Simulation summary

| compound | symmetry | case | measured | method | volume per atom [Å^3/atom] |
|---|---|---|---|---|---|
| famatinite-type Ga3AlAs4 | - | +1.5% biaxial strain in the (100) plane | - | rev-vdW-DF2 | 24.1 |
| Ti3HfCN3 | No. 160 | +4.5% biaxial strain in the (0001) plane | - | PBEsol | 10.6 |
| NaAuSe | P63/mmc | - | - | PET-MAD-S 1.6 (machine-learned potential) | 23.0 |
| NaLiGe4O6 | No. 164 | - | - | SevenNet-0 (machine-learned potential) | 13.0 |
| MgNiO2 | No. 166 | - | - | r2SCAN | 9.1 |
| Ba3Ti2SnO9 | No. 65 | at 10 GPa | - | PBEsol+U | 12.6 |
| monoclinic ZrO2 | - | +1.5% biaxial strain in the (001) plane | unstrained ZrO2 (P21/c): volume 11.70 Å³/atom (diffraction) | PBE | 12.2 |
| Ni3AgN | No. 221 | - | - | PET-OMat-S (machine-learned potential) | 11.1 |
| zinc blende InSb | - | +2.4% uniaxial strain along [111] | unstrained InSb (F-43m): volume 33.98 Å³/atom (diffraction) | rev-vdW-DF2 | 37.1 |
| Ga3As2Sb | No. 119 | - | - | AM05 | 24.7 |
| Hf2ZrTiO8 | No. 111 | -1.6% uniaxial strain along [100] | - | MACE-MPA-0+D3(BJ) (machine-learned potential) | 10.8 |
| TiTaCo6 | No. 123 | - | - | EAM (force field) | 12.5 |